Computed values

Hg₂Zn₆S₅Se₃ in No. 160, Cl_Se defect (site 1 of 3), 1 out of 9; HSE06 hybrid DFT; calculated widest gap near the Fermi level 0.583 eV; calculated gap between filled and empty levels 0.000 eV
AcYTl₂Se₄ in No. 10; mBJ; calculated widest gap near the Fermi level 1.992 eV; calculated gap between filled and empty levels 1.992 eV
2H-stannic sulfide in No. 164, Y_Sn defect, 1 out of 9; r2SCAN+D3(BJ); calculated widest gap near the Fermi level 1.533 eV; calculated gap between filled and empty levels 0.000 eV [experiment: SnS2 (P-3m1): band gap 2.2 eV (n-type)]
SnGe3Si in Cm, Al substituting for Ge (site 4 of 6), 1 in 18; HSE06 hybrid DFT; calculated widest gap near the Fermi level 0.612 eV; calculated gap between filled and empty levels 0.000 eV
CdZn2STe2 in C222, neutral Te vacancy, 24-atom cell; HSE06 hybrid DFT; calculated widest gap near the Fermi level 0.944 eV; calculated gap between filled and empty levels 0.944 eV
Ruddlesden-Popper distrontium titanate, Se_O defect (next to 1 Ti), dopant: Se, 2.78%; HISS; calculated widest gap near the Fermi level 3.631 eV; calculated gap between filled and empty levels 3.631 eV [experiment: undoped Sr2TiO4 (I4/mmm): band gap 3.52 eV (powder, 295 K, diffuse reflectance)]
Sc₂S₂BrI, nanosheet; HISS; calculated widest gap near the Fermi level 3.298 eV; calculated gap between filled and empty levels 3.298 eV
Mn2CuAs2O8 in P-1, neutral O vacancy (site 4 of 4), 26-atom cell; HSE06 hybrid DFT (remark: doubtful); calculated widest gap near the Fermi level 2.468 eV